Computed values

Experiment gives bulk BaS (Fm-3m) a band gap of 3.88 eV. PBE0@PBE predicts that a rock-salt BaS(110) slab [Fm-3m] (4.4 Å thin film) has a theoretical energy gap of 4.03 eV. DFT (PBEsol) predicts that a BAlAsBi(11-20) slab [R3m] (5.9 Å thin film) has a surface energy of 0.62 J/m2. DFT (PBE) predicts that a L12 Ni3Fe(111) slab [Pm-3m] (4.1 Å thin film) has a magnetic moment of 1.21 Bohr magnetons per atom. HSE06@PBE gives an ordered AlP0.5As0.5(11-20) slab [P3m1] (7.9 Å thin film) a theoretical energy gap of 2.52 eV. When HgS (phase not stated) is measured, the ionisation energy is 5.9 eV (photoelectric threshold). DFT (LDA) predicts that a HgS(10-10) slab [P63mc] (3.6 Å thin film) has an ionization energy of 5.03 eV. In experiments on bulk PbS (rocksalt, Fm-3m), the smallest direct gap is 0.41 eV (300 K). HSEsol predicts that a B1 PbS(001) slab (14.7 Å thin film) has a theoretical smallest direct gap of 1.161 eV. When MgO (Fm-3m) is measured, the electron affinity is 1 eV. DFT (PBEsol) predicts that a wurtzite MgO(11-20) slab (5.0 Å thin film) has a conduction band minimum below the vacuum level of 2.63 eV. DFT (PBE) predicts that the (11-20) surface of PdAu [R-3m] (9.8 Å film) (remark: doubtful: it includes the strain energy of another functional's geometry) has a surface energy of 1.22 J/m2. DFT (PBE) gives PtAgCu3 [R3m] a ΔHf of 0.01 eV/atom. As measured, RbCl (Fm-3m) has an electron affinity of 0.5 eV (film, photoelectric yield with synchrotron radiation). DFT (PBEsol) predicts that a B2 RbCl(110) slab (8.2 Å thin film) has a conduction band minimum below the vacuum level of 1.23 eV. DFT (LDA) predicts that a Fe-on-Ni substitution (Fe_Ni) in hexagonal NiSb (25% Fe substitution) has an electronic density of states near the Fermi level (within about 0.4 eV) of 0.671 states/eV per atom. DFT (PBEsol) predicts that AuCu3 [P-6m2] has an electronic density of states near the Fermi level (within about 0.4 eV) of 0.314 states/eV per atom. DFT (r2SCAN) gives Ta2NbWO8 [P-1] a volume per atom of 11.6 Å^3/atom. DFT (PBE) predicts that ordered Zr0.5Ti0.5NbB4 [Cmmm] has a volume per atom of 9.3 Å^3/atom. PET-OMat-S (machine-learned potential) predicts that a neutral Sb-on-Ga antisite (Sb_Ga) (next to 4 As) in In4Ga2As5Sb [P3m1] (pure-element reservoirs, 36-atom supercell) has a formation enthalpy of 1.21 eV. DFT (LDA) gives Pb2AlNbO6 [P4/mmm] an a-axis lattice constant of 3.909 Å and a length of lattice vector c of 7.717 Å. DFT (LDA) predicts that a NiAs-type FeTe(11-20) slab (6.0 Å thin film) has a magnetic moment of 0.80 Bohr magnetons per atom. DFT (PBEsol) predicts that the (111) surface of Au [Im-3m] (5.6 Å film) has a mean nearest-neighbor separation of 2.645 Å, a slab thickness between the outermost nuclei of 3.072 Å and a smallest interatomic separation of 2.645 Å. HSE06+D3(BJ) predicts that As substituting for Se in SnSSe [P63mc] (under +0.75% of biaxial strain in the (0001) plane (on the ordered crystal's own axes), 1 in 8) has a theoretical HOMO-LUMO energy gap ΔEHL of 0.000 eV and a maximum site-projected spin moment of 0.260 μ_B. DFT (r2SCAN) gives pyrophanite (MnTiO3) a theoretical maximum gap around the Fermi energy of 1.920 eV and a theoretical HOMO-LUMO energy gap ΔEHL of 1.920 eV. Experiment gives the (110) surface of Cu (Fm-3m) a work function of 4.5 eV (single crystal, (110) face, angle-resolved photoemission). PBEsol+D3(BJ) predicts that a Cu(110) slab (8.9 Å thin film) has a work function φ of 4.45 eV. DFT (PBEsol) gives a neutral N vacancy in Hf2CN [R-3m] (28-atom cell, from the pure elements) a formation enthalpy of 3.43 eV. In experiments on C (graphene, P63/mmc), the work function is 4.6 eV (monolayer). DFT (r2SCAN) gives a two-dimensional crystal of graphite (C) [P63/mmc] (layer count 3) a work function φ of 4.30 eV. DFT (PBEsol) gives CsRbSnI2Br4 [I-4m2] (remark: doubtful) a hole conductivity effective mass (directional harmonic mean) of 0.878 m₀.